Simulation summary

PET-MAD-S 1.6 (machine-learned potential) gives Nb4Pd3 (P6/mmm, no. 191) an arithmetic mean of the Voigt and Reuss shear moduli of 83.00 GPa, a VRH Young's modulus of 217.4 GPa, an elastic constant C11 of 329.7 GPa, an elastic constant C12 of 162.1 GPa, an elastic constant C13 of 110.5 GPa and an elastic constant C33 of 300.5 GPa.
r²SCAN gives H-type La2Si2O7 (P-1) (-1.6% uniaxial strain along [010]) a longest O bond length in the first coordination shell of 1.667 Å and an average transverse strain of 0.232 %.
r²SCAN gives SrCuSF (P4/nmm, no. 129) (uniaxial strain ∥ [001]: -1.2%) a volume of 17 Å^3/atom. In the lab, unstrained SrCuSF (P4/nmm) shows a volume of 16.94 Å³/atom (diffraction).
GGA-PBEsol predicts that CaAg2PbSSe3 (P1, no. 1) (at a pressure of 1.5 GPa) has a volume of 23 Å^3/atom.